Calculated properties

r2SCAN+SOC predicts that Ac2CuP2O (C2/m) has a r2SCAN-calculated gap including spin-orbit effects of 0.16 eV.
r²SCAN gives YAgZn11 (C2/m) an elastic modulus c11 of 140 GPa, an elastic modulus c12 of 68.9 GPa, an elastic modulus c13 of 63.3 GPa, an elastic modulus c22 of 154 GPa, an elastic modulus c23 of 69.7 GPa and an elastic modulus c33 of 161 GPa.
r²SCAN predicts that Ba2SrMoO6 (I4/m) has a cell volume per atom of 16 Å³ per atom.
In experiments on GdAu (Pm-3m), the volume is 23.19 Å³/atom (diffraction). r²SCAN predicts that B2 GdAu has a cell volume per atom of 24 Å³ per atom.
r²SCAN predicts that BiScO4 (P2/c) has a B/G ratio of 2.19, a v_l of 5.90 km/s, a shear wave velocity of 3.14 km/s, a v_m of 3.51 km/s, a T_D of 449 K and a minimum lattice thermal conductivity of 1.3 W m⁻¹ K⁻¹.
r²SCAN predicts that TaRuRhZn (F-43m) has a N(E_F) with SOC of 0.08 per eV per atom and a cohesive energy with SOC of 5.67 eV per atom.
r2SCAN+rVV10 gives Rb2NaYBr6 (P21/c) a Rb 4p electron count per atom (filled states) of 6.0, a mean energy of the filled rubidium 4p states measured from the valence band edge of -8.79 eV, an Y 4d electron count per atom (filled states) of 1.7, a Br 4p electron count per atom (filled states) of 5.6 and a mean energy of the filled bromine 4p states measured from the valence band edge of -0.90 eV.
r2SCAN+rVV10 predicts that C14H12Fe2N2O6 (P21/c) has a hull distance of 323 meV per atom, an E_coh of 5.06 eV per atom and a volumetric mass density of 1.77 g/cm^3.